Simulation summary

formula  symmetry  case  theory  remark  result  expt.
C6H14P4O4Te2  P-1  +2.4% biaxial strain in the (001) plane, other dimensions held  r2SCAN+D3(BJ)  -  computed E_g 0.71 eV  -
silver tetracyanoborate  P-43m  -  HSE06  -  electron effective mass m* 2.37 m0  -
Ta2VO6  P42/mnm  +2% biaxial strain in the (001) plane  PBEsol  not the ground state  magnetic moment per atom 0.31 μ_B/atom  -
C2HgN2O2  Cmce  at 3 GPa  HSE06+D3  -  V/N 13.8 Å³/atom  -
Al3As4B5N4  R3m  -  PET-OMAD-S (machine-learned potential)  -  V/N 11.8 Å³/atom  -
C5FeO5  C2/c  -  r2SCAN+rVV10  -  electron effective mass m* 3.72 m0  -
CdEu  Pnma  -  r2SCAN  -  density of states within about 0.4 eV of the Fermi energy 2.588 states/eV per atom; near-E_F spin polarization 74.06 %; Hill-averaged shear modulus G_H 11.05 GPa; Young's modulus (Voigt–Reuss–Hill average) 29.25 GPa; largest local magnetic moment (spin contribution) 7.097 Bohr magnetons; Hill-averaged Poisson ratio 0.323  -
Cd3In  Pm-3m  +2.4% biaxial strain in the (001) plane  SevenNet-l3i5 (machine-learned potential)  without LO-TO splitting  ω_max(Γ) 79 cm-1  -
Cs2AgBiBr6  Fm-3m  -1.2% biaxial strain in the (001) plane  PBEsol  -  ρ_calc 5.114 g cm⁻³; mean NN distance 2.976 Å; shortest center-to-vertex distance in the Ag coordination polyhedron 2.704 Å; maximum distance from Ag to its first-shell neighbors 2.800 Å; out-of-plane strain normal to (001) 0.930 %  -
Ga3Mn2  P-3m1  no spin  PBEsol  -  V/N 14.2 Å³/atom  -
ordered In4.5Ga0.5Pb  P4/mmm  +1% biaxial strain in the (010) plane  PET-OMat-S (machine-learned potential)  -  E(ε) − E(0) -0.199 meV per atom; mean biaxial stress (tension positive) -0.097 GPa  -
TiNi3  I4/mmm  -  PBEsol  -  V/N 11.3 Å³/atom  TiNi3 (P63/mmc): volume 11.67 Å³/atom (diffraction)
Hf2Mg2Nb  I4/mmm  -  PBEsol  -  density of states within about 0.2 eV of the Fermi energy 0.717 states/eV per atom  -
titanium orthosilicate  Cmmm  -  SevenNet-l3i5 (machine-learned potential)  -  bulk modulus 222 GPa  -
CoNiGe2Si2  R3m  at 2.5 GPa  r2SCAN  -  V/N 13.5 Å³/atom  -
Na2S4TaV  P-6  -  r2SCANh  -  computed E_g 0.83 eV  -